Calculated properties

Calculations on AlGaInSb3 (P63mc) with DFT-r2SCAN yield a C33 of 110.1 GPa, a C44 of 21.78 GPa, a Poisson's ratio (Voigt–Reuss–Hill average) of 0.264, an estimated Vickers hardness (empirical correlation) of 4.225 GPa, a longitudinal acoustic velocity (polycrystalline average) of 4.127 km/s and a transverse elastic wave velocity in the polycrystal of 2.336 km/s.
With DFT-PBE, we obtain for Ta2Au2P3Cl3 (Amm2) a mean density of states in a window of roughly ±0.2 eV centred on EF of 0.395 states/eV per atom.
Calculations on NbVS4 (Cmmm) with PET-OMat-S (machine-learned potential) yield a mean atomic volume of 19.3 Å3/atom.
With PBE0, we obtain for AlScYN3 (Amm2) (P = 12 GPa) a calculated smallest direct gap of 2.235 eV.
With PET-OMat-S+D3(BJ) (machine-learned potential), we obtain for Al2GaSc3N6 (Amm2) (+2.4% (100) biaxial strain) a mean atomic volume of 12.2 Å3/atom.
With DFT-PBE, we obtain for Ni2W2CS (Pmn21) a density of 12.07 g cm⁻³, a mean distance to the closest neighbouring atom of 2.030 Å, a lattice parameter along the a axis of 4.016 Å, a lattice constant b of 5.150 Å, a cell parameter along the c axis of 7.042 Å and a ⟨d⟩ from the Ni site to its 2 NNs of 2.034 Å.
Calculations on hafnium(IV) silicate (P-4m2) (P = 20 GPa) with DFT-PBE yield a lattice parameter along the a axis of 3.267 Å, a cell parameter along the c axis of 5.205 Å and a density of 8.087 g cm⁻³. Experimentally, HfSiO4 (zircon type (hafnon), I41/amd) at ambient pressure has a density of 6.97 g/cm³ (synthetic).
With DFT-PBEsol, we obtain for perovskite CaPdH3 (Pm-3m) a mean density of states in a window of roughly ±0.2 eV centred on EF of 0.138 states/eV per atom.
Calculations on TaWB2 (R-3m) with DFT-PBE yield a mean atomic volume of 11.6 Å3/atom.
With DFT-PBEsol, we obtain for Fe6CoMn (Pmm2) a mean atomic volume of 9.9 Å3/atom.
Calculations on a 2D slab of BiSbSe3 (+2.4% equibiaxial in-plane strain) with revPBE (remark: doubtful: it includes the strain energy of another functional's geometry) yield a strain-induced change in total energy of -9.842 meV/atom.
Calculations on MoCr2ZrN4 (P-3m1) (P3m1 configuration, 25% heteroatomic pairs) with MACE-MPA-0 (machine-learned potential) yield an E − E(P3m1 order, 12% unlike pairs) of 26.64 meV/atom.
Calculations on InBP2 (R3m) with LAK yield a ΔHf of 0.07 eV per atom.
With DFT-PBE, we obtain for Ti2CN (R-3m) (+2% (0001) biaxial strain) a mean density of states in a window of roughly ±0.2 eV centred on EF of 0.341 states/eV per atom, an average band velocity magnitude at EF of 5.727 10⁵ m/s, a strain-induced change in total energy of 13.12 meV/atom and an average in-plane normal stress (+ tensile, − compressive) of 10.88 GPa.
With HSE06@PBE, we obtain for Na2ZnBr4 (Pnma) (-0.75% biaxial strain in the (001) plane) a calculated smallest direct gap of 5.014 eV.
Calculations on Sn3C2Ge (P3m1) (P = 8 GPa) with DFT-PBE yield a mean atomic volume of 18.6 Å3/atom.
With B3PW91, we obtain for Pb2SSe (C2/m) a calculated smallest direct gap of 1.001 eV. In the lab, PbS0.5Se0.5 (alloy, Fm-3m) shows a band gap of 0.33 eV (300 K).
With optB88-vdW+U, we obtain for VTa3O10 (Pm) (P = 5 GPa) a hole effective mass (harmonic mean over directions) of 2.610 m_0.
Calculations on lead diselenite (P21/c) with PBE+rVV10L yield a hole effective mass (harmonic mean over directions) of 1.482 m_0.
Calculations on GeSnO4 (P-6m2) with DFT-PBEsol (remark: doubtful) yield a hole effective mass (harmonic mean over directions) of 4.913 m_0.
Calculations on PbGeSSe (Pmn21) ([001]–[100] shear strain: +3%) with RPBE yield a hole effective mass (harmonic mean over directions) of 0.470 m_0.
With DFT-PBEsol, we obtain for Ba3HfZrO7 (I4mm) a density of 6.968 g cm⁻³, a mean distance to the closest neighbouring atom of 2.249 Å, a lattice parameter along the a axis of 4.170 Å, a cell parameter along the c axis of 21.76 Å and a first-shell ⟨d⟩ at the Ba site of 2.906 Å.
Calculations on monoclinic hafnium(IV) oxide (P21/c) (-1.2% (001) biaxial strain) with DFT-r2SCAN yield an average in-plane normal stress (+ tensile, − compressive) of -5.499 GPa.
Calculations on RhCo4Ni (Cm) (+2% biaxial strain in the (001) plane) with DFT-PBE yield a lattice parameter along the a axis of 9.464 Å, a lattice constant b of 2.622 Å, a cell parameter along the c axis of 5.901 Å, a density of 9.342 g cm⁻³, a mean distance to the closest neighbouring atom of 2.474 Å and a shortest Ni–neighbor distance in the first coordination shell of 2.443 Å.